Computed values

rock-salt NaF in Fm-3m by LAK → cell length a 4.538 Å; vs experimental value: a = 4.624 Å (rock salt)
NdB6 in Pm-3m, no. 221 by DFT-PBEsol → cell length a 4.111 Å; vs experimental value: a = 4.11 Å (CaB6 type (D21))
MnSiO3 clinopyroxene by BLYP, Reuss's bound, as under hydrostatic pressure → bulk modulus K 112 GPa; vs experimental value: bulk modulus 102 GPa (clinopyroxene P21/c)
Ba2GaSe4 in P21/c, no. 14 by revPBE → E_f -1.4 eV per atom
Ta4AlC3 in P63/mmc, no. 194 by B3LYP → elastic constant C33 361 GPa, elastic constant C44 172 GPa, elastic constant C66 139 GPa
defect chalcopyrite HgGa2S4 in I-4 by RPBE → cell length a 5.753 Å, lattice parameter c 10.557 Å; vs experimental value: a = 5.507, c = 10.23 Å (tetragonal)
spinel CdCr2O4 in Fd-3m, no. 227 by PBEsol, harmonic, on the crystal relaxed again in that → highest zone-center phonon frequency with LO-TO splitting 667 cm-1
BaTm2ZnO5 in Pnma, no. 62, using r2SCAN+D4 cell and atomic positions by DFT-r2SCAN (remark: of the electrons alone, at long wavelengths) → index of refraction (n) 2.04, optical birefringence 0.0172
rock-salt SmTe, 4f states included as valence states by DFT-r2SCAN → cell length a 6.532 Å; vs experimental value: a = 6.594 Å (cubic)
wolframite-type ZnWO4 by DFT-r2SCAN → cell length a 4.677 Å, b-axis lattice constant 5.726 Å, angle between the a and c axes 90.53 degrees; vs experimental value: a = 4.689 Å (single crystal, 293 K, single-crystal X-ray diffraction, on the paper's own axes)
C40 TaSi2 in P6422 by PBE+D3 → net spin moment 0.0 Bohr magnetons per atom
DyNiSb in F-43m, no. 216 by rVV10 → volume 22 Å^3/atom; vs experimental value: volume 20.92 Å³/atom (diffraction)
AgBiP2S6 in P-1, no. 2 by B3LYP (remark: it relaxed far from the starting structure) → calculated direct band gap 2.66 eV; vs experimental value: band gap 1.7 eV (powder, 295 K, diffuse reflectance)
TaPt3 in P21/m by PET-OMat (a learned potential that was trained on PBE), at its own relaxed structure and not DFT's → volume 16 Å^3/atom; vs experimental value: volume 15.35 Å³/atom (diffraction)
hexagonal P4O10 in R3c, no. 161 by LAK → volume 14 Å^3/atom; vs experimental value: volume 14.59 Å³/atom (diffraction)
cubic ScN by DFT-r2SCAN → volume 11 Å^3/atom; vs experimental value: volume 10.94 Å³/atom (diffraction)